Experimentally, unstrained GaN (P63mc) has a highest zone-centre phonon of 692 cm⁻¹ (300 K, inelastic x-ray scattering). Calculations on wurtzite GaN (space group P63mc) (+1.2% uniaxial strain along [1-100]) with PET-OMAD-S (machine-learned potential) (remark: without LO-TO splitting) yield a highest zone-center phonon frequency of 672 cm⁻¹.
With DFT (PBEsol), we obtain for Lu1 O3 Sc1 (space group #11) (remark: without LO-TO splitting) a highest zone-center phonon frequency of 677 cm⁻¹.